Calculated properties

Task: estimate the PBE result for AlBN2 (P-4m2, #115) ((100) in-plane biaxial strain of +1%).
Answer: electron effective mass 0.42 m_e

Task: estimate the PBEsol0 result for trigonal Mg3Sb2 (+0.8% [0001] uniaxial strain).
Answer: calculated smallest direct gap 2.388 eV

Q: What does PBEsol give for MnCoS2 (R-3m)?
A: The lattice constant a is 3.420 Å, the lattice constant c is 15.97 Å, the density is 5.479 g/cm³, the mean distance to the nearest neighbour is 2.347 Å, the shortest distance from S to its first shell of neighbours is 2.309 Å and the longest distance from S to its first shell of neighbours is 2.459 Å.

When AgSbS2 (C2/c) is measured, the volume is 23.17 Å³/atom (diffraction).
Task: estimate the PET-OMat-S (machine-learned potential) result for AgSbS2 (R3m, #160).
Answer: volume 24.2 Å³/atom

Q: What does PBEsol give for a 2D slab of SnBiSbTe4 (isotropic in-plane strain of -1.5%)?
A: The electron affinity is 4.13 eV.

Measurements on Cr (Im-3m) find a volume of 11.99 Å³/atom (diffraction).
Task: estimate the PBEsol result for Cr (Im-3m) (remark: doubtful).
Answer: volume 11.2 Å³/atom

Task: estimate the PBE+D3(BJ) result for the niobium tungsten molybdenum selenide NbWMo2Se8 (Imm2, #44) ((010) in-plane biaxial strain of +0.75%).
Answer: volume 20.3 Å³/atom

In the lab, SiO2 (amorphous) shows an electron mass of 0.5 m_e (film, tunnelling effective mass, thermally grown thin oxide, Fowler-Nordheim tunnelling).
Task: estimate the PBEsol result for ideal β-cristobalite SiO2 (+2.4% [001] uniaxial strain).
Answer: electron effective mass 0.59 m_e

When TiN (Fm-3m) is measured, the volume is 9.49 Å³/atom (diffraction).
Task: estimate the LDA result for the titanium nitride TiN.
Answer: volume 9.2 Å³/atom

Task: estimate the PBE result for PbCdS2 (Cm).
Answer: shortest distance from Pb to its first shell of neighbours 2.913 Å and longest distance from Pb to its first shell of neighbours 3.022 Å

Q: What does PBE give for the titanium tin antimonide Ti6SnSb (P-6m2, #187) (P = 7.5 GPa)?
A: The volume is 16.9 Å³/atom.

Task: estimate the PBEsol result for Mg2SnSiN4 (I-4, #82) (under biaxial strain of +4.5% in the (001) plane, other dimensions fixed).
Answer: energy relative to the unstrained cell 44.19 meV/atom and mean in-plane stress, positive in tension 12.07 GPa

When unstrained GaP (F-43m) is measured, the hole mass is 0.5 m_e (298 K).
Task: estimate the PBEsol result for the gallium phosphide GaP (+2% [110] uniaxial strain, lateral dimensions fixed).
Answer: hole mass (harmonic mean over directions) 0.203 m_e, energy relative to the unstrained cell 3.965 meV/atom and uniaxial stress, positive in tension 3.132 GPa

Task: estimate the LDA result for GeGaSbTe4 (I-4m2, #119).
Answer: formation energy 0.01 eV/atom

Task: estimate the LDA result for Hf2S2SeTe (Cm, #8) (under +2.25% shear between [010] and [100]) (remark: doubtful: the cells may differ in a second way, such as a distortion that only some of them made, so their differences needn't come from the stated change).
Answer: density of states within about 0.4 eV of the Fermi level 0.173 states/eV per atom

Task: estimate the rev-vdW-DF2 result for Nb2Mo2Se3Te5 (P3m1, #156).
Answer: density 7.192 g/cm³, mean distance to the nearest neighbour 2.689 Å, lattice constant a 3.513 Å, lattice constant c 27.06 Å and mean distance from the Nb site to its 6 nearest neighbours 2.702 Å

Q: What does r²SCAN+rVV10 give for zinc-blende HgSe (F-43m) (-1.2% biaxial strain in the (111) plane)?
A: The energy relative to the unstrained cell is 2.109 meV/atom and the mean in-plane stress, positive in tension is -0.935 GPa.

Task: estimate the MACE-MPA-0 (machine-learned potential) result for the strontium hafnium titanium oxide Sr3HfTiO7 (I4mm, #107) (+1.5% [001] uniaxial strain).
Answer: energy relative to the unstrained cell 1.969 meV/atom and uniaxial stress, positive in tension 2.920 GPa

Q: What does MACE-MPA-0 (machine-learned potential) give for the copper lead phosphide Cu4PbP10 (R3m, #160)?
A: The bulk modulus is 81 GPa.

Q: What does PET-OMAD-S+D3(BJ) (machine-learned potential) give for a sheet of GaAsP2 (+1.5% uniaxial strain along a shortest lattice vector)?
A: The energy relative to the unstrained cell is 1.258 meV/atom and the uniaxial stress, positive in tension is 0.922 N/m.

Task: estimate the PBEsol result for the lithium tantalum niobium oxide Li2TaNbO6 (R3, #146) (-2.25% [0001] uniaxial strain).
Answer: lattice constant a 5.172 Å, lattice constant c 13.48 Å, density 6.121 g/cm³, mean distance to the nearest neighbour 1.933 Å, shortest distance from Nb to its first shell of neighbours 1.900 Å and longest distance from Nb to its first shell of neighbours 2.069 Å

Q: What does MACE-MPA-0 (machine-learned potential) give for InSc2BN4 (I-4m2)?
A: The formation energy is -0.51 eV/atom.

Task: estimate the PBEsol result for the calcium hafnium zirconium oxide Ca2HfZrO6 (P4/mmm, #123).
Answer: lowest optical phonon at the zone centre (negative if imaginary) -174.4 cm⁻¹, mean electronic relative permittivity 4.608, long-wavelength refractive index (mean over directions) 2.147 and birefringence (extraordinary less ordinary index) 0.000

Q: What does r²SCAN+rVV10 give for the gallium aluminum sulfide GaAlS3 (Imma, #74)?
A: The density of states within about 0.2 eV of the Fermi level is 0.066 states/eV per atom.